PdNiGe2 (Pmn21), (100) surface, 7.0 Å film by DFT-PBE -> density of electronic states g(E) within roughly 0.2 eV on either side of the Fermi level 0.450 states/eV per atom
trigonal AsGa$_3$NP (P3m1), (11-20) slab, film thickness 7.5 Å by DFT-PBE -> electron affinity 4.30 eV
alpha-germanium(II) selenide, isolated sheet, 3 ML by DFT-PBE -> electron affinity 3.61 eV; vs experiment: GeSe (Pnma): electron affinity = 4.27 eV (ionisation energy less the band gap)
HPbOCl (C2/m), sheet, 1 layer by PBE0@PBE -> electron affinity 1.91 eV